First-principles data

At the SCAN level, SrPbZr2O6 (P4/mmm) shows a calculated minimum direct energy gap of 3.414 eV.

According to PBE, NaGaSe₂ (I4̄2d, No. 122) has a calculated minimum direct energy gap of 1.610 eV.

According to PBEsol, Zr₂N₂O (I4/mmm, No. 139) has a calculated minimum direct energy gap of 1.873 eV.

At the RPBE+D3 level, Ga₃AlSe₆ (Cm, No. 8) shows a calculated minimum direct energy gap of 0.813 eV.

According to PBE, Li2HOI (Pnma) (+3.6% shear strain between [100] and [010]) has a calculated minimum direct energy gap of 4.367 eV.

According to PBEsol, Rb₂TeCl₆ (Fm3̄m, No. 225) has a calculated minimum direct energy gap of 2.544 eV.

At the PBEsol level, BaCaTi₂O₆ (Cmcm, No. 63) shows a calculated minimum direct energy gap of 1.930 eV.

At the PBE+D3 level, trigonal Se shows a calculated minimum direct energy gap of 0.729 eV. When it is measured, the smallest direct gap is 1.95 eV (at an unstated temperature).

According to PBE, a 2D sheet of HfTiS₄ (+1% equibiaxial in-plane strain) has a calculated minimum direct energy gap of 0.564 eV.

According to vdW-DF-cx, Li₂ZrWO₆ (R3, No. 146) ((0001) biaxial strain, ε = -0.5%) has a calculated minimum direct energy gap of 3.195 eV.

At the HSE06@PBE level, Ga₃Al₅As₈ (P3m1, No. 156) (P3m1-ordered, unlike-pair fraction 25%) shows a calculated minimum direct energy gap of 1.776 eV.

At the GLLB-SC level, AgGaSiO₄ (I2₁2₁2₁, No. 24) (at 3 gigapascals) shows a calculated minimum direct energy gap of 2.955 eV.

According to BLYP, wurtzite CdSe (P6₃mc, No. 186) has a calculated minimum direct energy gap of 0.320 eV. Measurements on CdSe (P63mc) find a band gap of 1.7 eV (300 K).

According to PBE0@PBE, a 2D sheet of SnGeSe₂ has a calculated minimum direct energy gap of 2.223 eV.

According to PBE, MgZnO₂ (R3̄m, No. 166) (uniaxial [0001] strain of -1.2%) has a calculated minimum direct energy gap of 2.789 eV. In experiments on MgZnO2 (alloy, P63mc), the band gap is 4.5 eV (film).

At the HSE06@PBE level, Mg₅ZnSe₆ (C2/m, No. 12) shows a calculated minimum direct energy gap of 2.210 eV.

According to HSE06@PBE, MoSTe (R3m, No. 160) ((0001) biaxial strain, ε = +2.4%) has a calculated minimum direct energy gap of 1.827 eV.

At the B3LYP level, KLaTiO4 (P4/nmm) (at 7.5 GPa) shows a calculated minimum direct energy gap of 4.628 eV. Experimentally, KLaTiO4 (P4/nmm) at ambient pressure has a band gap of 4.09 eV (powder).

At the GW (G0W0 from PBE) level, rhombohedral KNbO₃ (uniaxial [0001] strain of +1%) shows a calculated minimum direct energy gap of 4.899 eV.

According to LDA, Y2C2N4O (C2/c) (+1% biaxial strain in the (001) plane) has a calculated minimum direct energy gap of 3.510 eV.

According to GW (G0W0 from PBE), wurtzite ZnTe (P63mc) has a calculated minimum direct energy gap of 2.088 eV. When ZnTe (P63mc) is measured, the band gap is 2.3 eV (nanostructure, micro-photoluminescence of single nanowires at room temperature).

At the HSE06@PBE level, Hf₂GeSiO₈ (Cmm2, No. 35) (shear strain of +3.6% between the [001] and [100] directions) shows a calculated minimum direct energy gap of 4.676 eV.

According to HSE06@PBE, Al₆P₅As (P3m1, No. 156) ((0001) biaxial strain, ε = +2%) has a calculated minimum direct energy gap of 2.904 eV.

According to HSE06@PBE, GeSi₉ (Cm, No. 8) (uniaxial [010] strain of -2%) has a calculated minimum direct energy gap of 1.435 eV.

At the r²SCAN level, InGaPAs (Pmm2, No. 25) (+2.4% uniaxial deformation along [010], cell otherwise fixed) shows a calculated minimum direct energy gap of 0.298 eV.

According to PBE0@PBE, BaSrHfZrO₆ (Pmmm, No. 47) has a calculated minimum direct energy gap of 6.045 eV.

At the GW (G0W0 from PBE) level, rutile-type SiO₂ (at 12 gigapascals) shows a calculated minimum direct energy gap of 8.512 eV. Measurements on SiO2 (P42/mnm) at ambient pressure find an optical gap of 8.75 eV (single crystal, 290 K, optical absorption threshold).

According to HSE06@PBE, SnSiO₄ (C2, No. 5) (+2% uniaxial deformation along [100], cell otherwise fixed) has a calculated minimum direct energy gap of 4.663 eV.

According to r2SCAN+rVV10, PbO (P4/nmm, No. 129) has a calculated minimum direct energy gap of 2.379 eV. When it is measured, the smallest direct gap is 2.84 eV (300 K, optical absorption).

According to mBJ, AgCuSe (Cmcm) (+3.6% shear strain between [001] and [100]) has a calculated minimum direct energy gap of 0.340 eV.

At the HSE06 level, BaZnO₂ (P3₁21, No. 152) shows a calculated minimum direct energy gap of 3.995 eV.

According to HSE06@PBE, PbCl2 (P42/mnm) (on the lattice of CaCl2) has a calculated minimum direct energy gap of 3.385 eV. Experiment gives unstrained PbCl2 (orthorhombic, Pnma) a band gap of 4.88 eV (298 K).